## BaBiO2Cl [Cmcm], (100) surface, 8.7 Å film
r2SCANh results
electron affinity: 2.4 eV

## rhombohedral SnSb2Se2Te2 [#160], 2D form, 1-layer-thick film
HSE06 results
remark: doubtful
electron affinity: 4.6 eV

## β-HgS [F-43m], (110) surface, 4.2 Å film
r2SCAN results
electron affinity: 4.3 eV

## monoclinic InTaS2Se2 [#6], 2D form, N = 2 layers
vdW-DF-cx results
remark: doubtful: the smearing may have much effect on the result
electron affinity: 5.7 eV

## B3 AlAs, (110) facet, d_slab = 16.2 Å
PBE results
electron affinity: 4.3 eV
lab value: AlAs (F-43m): electron affinity 3.5 eV (300 K)

## WMo2S6 [Cm], sheet, 1 layer
PBE+D3(BJ) results
electron affinity: 4.0 eV

## SnGeSTe [R3m], (11-20) surface, 8.3 Å film
r2SCAN results
electron affinity: 4.0 eV

## monoclinic Bi4Sb2STe8 [#12], 2D form, N = 2 layers
r2SCAN+rVV10 results
electron affinity: 4.5 eV

## trigonal BeZn3S3Se [#156], (11-20) facet, d_slab = 3.7 Å
HSE03 results
electron affinity: 2.6 eV

## tetragonal SnCO4 [#82], (100) facet, d_slab = 4.8 Å
PBE results
electron affinity: 5.7 eV

## monoclinic InGaAl2Sb4 [#8], (010) facet, d_slab = 11.0 Å
revPBE+D3 results
electron affinity: 3.9 eV

## wurtzite ZnS [#186], (11-20) facet, d_slab = 5.7 Å
PBE+D3(BJ) results
electron affinity: 3.4 eV
lab value: ZnS (phase not stated): electron affinity 3.9 eV (300 K)

## trigonal MoSSe [#164], 2D form, 1-layer-thick film
PBE results
remark: doubtful
electron affinity: 4.4 eV

## monoclinic Pb5S4Se [#12], (010) facet, d_slab = 4.3 Å
rSCAN results
electron affinity: 3.1 eV

## ε-InSe [P-6m2], sheet, 1 layer
HSE06@PBE results
electron affinity: 4.1 eV
lab value: InSe (layered, R3m): electron affinity 4.45 eV (few layers)

## monoclinic SnPtS2Se2 [#12], 2D form, 1-layer-thick film
HSE06@PBE results
electron affinity: 4.5 eV